{"compound": "La4AsSe3", "space_group": "I4/mmm, tetragonal", "method": "r²SCAN+rVV10", "average volume per atom [Å3/atom]": 28.4}
{"compound": "Tl2B2Se7", "space_group": "C2/c, monoclinic", "method": "r²SCAN+rVV10", "average volume per atom [Å3/atom]": 25.5, "experiment": "volume = 25.43 Å³/atom (diffraction)"}
{"compound": "Ru2TaY", "space_group": "P4/mmm, tetragonal", "method": "r2SCAN", "average volume per atom [Å3/atom]": 17.6}
{"compound": "CaRhAs", "space_group": "I41md", "method": "r2SCAN", "average volume per atom [Å3/atom]": 20.9}
{"compound": "Pt2CuK2O6", "space_group": "C2/m, monoclinic", "method": "r²SCAN+U", "average volume per atom [Å3/atom]": 13.9}
{"compound": "V2PaRbO7", "space_group": "P4/mmm, tetragonal", "method": "r2SCAN", "average volume per atom [Å3/atom]": 13.4}
{"compound": "Hf2ScGe2", "space_group": "P4/mbm, tetragonal", "method": "r2SCAN", "average volume per atom [Å3/atom]": 19.0}
{"compound": "Nb2Ti5", "space_group": "C2/c, monoclinic", "method": "r2SCAN", "average volume per atom [Å3/atom]": 17.5}
{"compound": "Zn3V12Si", "space_group": "Pmmm, orthorhombic", "method": "r2SCAN", "average volume per atom [Å3/atom]": 13.4}
{"compound": "V6Mo5Mn", "space_group": "Immm", "method": "r2SCAN", "average volume per atom [Å3/atom]": 14.1}
{"compound": "ReK2CsO4", "space_group": "I-4, tetragonal", "method": "r2SCAN", "average volume per atom [Å3/atom]": 20.8}
{"compound": "Ta2La3P2N4", "space_group": "I4/mmm, tetragonal", "method": "r2SCAN", "average volume per atom [Å3/atom]": 17.4}
{"compound": "jamesonite (FePb4Sb6S14)", "method": "r2SCAN", "average volume per atom [Å3/atom]": 25.0, "experiment": "volume = 23.81 Å³/atom (diffraction)"}
{"compound": "CeSrNa2S4", "space_group": "P2/m, monoclinic", "method": "r2SCAN", "average volume per atom [Å3/atom]": 24.6}
{"compound": "TcRbCsO4", "space_group": "P21/m, monoclinic", "method": "r2SCAN", "average volume per atom [Å3/atom]": 21.2}
{"compound": "C16H36Cu2F12N6O4P2", "space_group": "P-1, triclinic", "method": "r²SCAN+rVV10", "average volume per atom [Å3/atom]": 8.7}